Computed values

DFT (PBE) gives ordered Ga0.5Al0.5VO4 (Cm) (remark: without LO-TO splitting) a top optical phonon of 972 cm-1. DFT (r2SCAN) predicts that PaLuRa2O6 (Fm-3m) (remark: without LO-TO splitting) has a top optical phonon of 756 cm-1. DFT (r2SCAN) gives Na3Sm2(BO3)3 (Ama2) (remark: without LO-TO splitting) a top optical phonon of 1375 cm-1. DFT (r2SCAN) predicts that BiLaS3 (Pnma) (remark: without LO-TO splitting) has a top optical phonon of 313 cm-1. DFT (r2SCAN) gives HfMgF6 (R-3) (remark: without LO-TO splitting) a top optical phonon of 660 cm-1. DFT (r2SCAN) gives double perovskite SnMgLa2O6 (remark: without LO-TO splitting) a top optical phonon of 655 cm-1. Experiment gives it a highest zone-centre phonon of 668.6 cm⁻¹ (powder, Raman). hybrid DFT (HSE06) predicts that BiB3O6 (Pca21) (remark: without LO-TO splitting) has a top optical phonon of 1351 cm-1. Measurements on BiB3O6 (C2) find a highest zone-centre phonon of 1484 cm⁻¹ (single crystal, 300 K, polarized infrared reflectivity). r2SCAN+rVV10 predicts that cubic antiperovskite BiSr3N (remark: without LO-TO splitting) has a top optical phonon of 242 cm-1. DFT (r2SCAN) predicts that ReV2LiO9 (P3m1) (remark: without LO-TO splitting) has a top optical phonon of 1086 cm-1. DFT (r2SCAN) predicts that TiPdCa2O6 (P2_1/c) (remark: without LO-TO splitting) has a top optical phonon of 777 cm-1. r2SCAN+rVV10 gives TaO4Cl (Cc) (remark: without LO-TO splitting) a top optical phonon of 951 cm-1. hybrid DFT (HSE06) gives CsTaO2F2 (P4/mmm) (remark: without LO-TO splitting) a top optical phonon of 558 cm-1.